Calculations on VCr3O6 (R3) with PBE+U yield an atomic volume of 10.4 A^3/atom. Calculations on SiO2 (P1) (under biaxial strain of +2% in the (001) plane) with PET-MAD-S 1.6 (machine-learned potential) yield an atomic volume of 17.4 A^3/atom. Measurements on unstrained SiO2 (P1) find a volume of 14.74 Å³/atom (diffraction). With PET-OMAD-S (machine-learned potential), we obtain for Ir2Ni2SiGe3 (Pm) an atomic volume of 13.9 A^3/atom. Calculations on Pt3Cd3Pb2 (Pmm2) with GGA-PBEsol yield an atomic volume of 20.3 A^3/atom. Calculations on YBi2FeO6 (R3) with PET-OMat-S (machine-learned potential) yield an atomic volume of 14.5 A^3/atom. Calculations on InAlN2 (P3m1) (P3m1 site ordering, fraction of unlike pairs = 38%) with GGA-PBE yield an atomic volume of 13.3 A^3/atom. Calculations on CaSn3Se2S2 (P4/mmm) with PET-OMAD-S (machine-learned potential) yield an atomic volume of 24.8 A^3/atom. Calculations on CuNbO3 (R-3c) (under 6 GPa) with GGA-PBEsol yield an atomic volume of 10.6 A^3/atom. When CuNbO3 (C2/m) at ambient pressure is measured, the volume is 13.54 Å³/atom (diffraction). With GGA-PBE, we obtain for Hf3Cr2Sn6 (Pmmn) an atomic volume of 21.4 A^3/atom. Calculations on Co2FeAl (Fm-3m) with MACE-MPA-0 (machine-learned potential) yield an atomic volume of 11.7 A^3/atom. Calculations on HfSi5Ge5C (Cm) with GGA-PBEsol yield an atomic volume of 20.2 A^3/atom. With PET-OMAD-S (machine-learned potential), we obtain for HfMoN2 (P-6m2) an atomic volume of 10.7 A^3/atom. With LDA, we obtain for Ti4CN3 (C2/m) an atomic volume of 9.3 A^3/atom. With PET-OMAD-S (machine-learned potential), we obtain for BaNaAl8 (Cmmm) an atomic volume of 22.1 A^3/atom. With GGA-PBE, we obtain for In3Li5O4 (C2/m) an atomic volume of 14.0 A^3/atom. With GGA-PBEsol, we obtain for BaSrTi2O6 (Fm-3m) (under biaxial strain of +2.4% in the (001) plane) an atomic volume of 12.6 A^3/atom.